| compound | space group | case | theory | remark | volume [Å3/atom] | lab value |
|---|---|---|---|---|---|---|
| rutile HfO2 | P42/mnm | - | DFT (PBEsol) | - | 12.3 | HfO2 (P21/c): volume = 11.53 Å³/atom (diffraction) |
| rhombohedral AlFeBi2O6 | R3 | uniaxial [0001] strain of +0.75% | DFT (PBEsol) | not the ground state | 11.8 | - |
| orthorhombic GaInPdLa | Cmmm | - | vdW-DF | doubtful: it relaxed to a cell whose proportions differ from the given one's by over 8% | 24.9 | - |
| TaNbMo2C2 | P3m1 | P3m1 order with 30% unlike pairs | PET-OMat-S (machine-learned potential) | - | 13.3 | - |